Compound & Space group & experimental value & Functional & Average volume per atom [Å³ per atom] \\
\hline
orthorhombic MnGdO$_3$ & - & volume 11.59 Å³/atom (diffraction) & rev-vdW-DF2 & 11.4 \\
CdI2-type MgI$_2$ & P$\bar{3}$m1, #164 & volume 34.18 Å³/atom (150 K, diffraction) & PBE & 40.1 \\
TbPO$_4$ & I4$_1$/amd, #141 & volume 12.18 Å³/atom (diffraction) & PBEsol, at 300 K with vibrations, on the crystal relaxed again in that & 12.1 \\
hexagonal MnAs & - & MnAs (Pnma): volume 16.73 Å³/atom (diffraction) & PET-OMat (a learned potential that was trained on PBE), at its own relaxed structure and not DFT's & 16.0 \\
EuKGeS$_4$ & P2$_1$, #4 & volume 25.33 Å³/atom (167 K, diffraction) & HSE06+D3 & 24.3 \\
A15 V$_3$Si & Pm$\bar{3}$n, #223 & volume 13.15 Å³/atom (diffraction) & HSE06+D3 & 12.0 \\
orthorhombic SiP & Cmc21 & volume 20.64 Å³/atom (293 K, diffraction) & PBE0 & 23.3 \\
PbCl2-type ThS$_2$ & Pnma, #62 & volume 22.29 Å³/atom (diffraction) & r2SCANh & 22.6 \\
spinel WAg$_2$O$_4$ & - & - & r2SCAN & 14.6 \\
L12 Pd$_3$Fe & - & - & RPBE & 15.1 \\
hcp Re & P63/mmc & volume 14.71 Å³/atom (diffraction) & rVV10 & 15.4 \\
PbFCl-type SrClF & - & volume 19.74 Å³/atom (diffraction) & vdW-DF-cx & 19.4 \\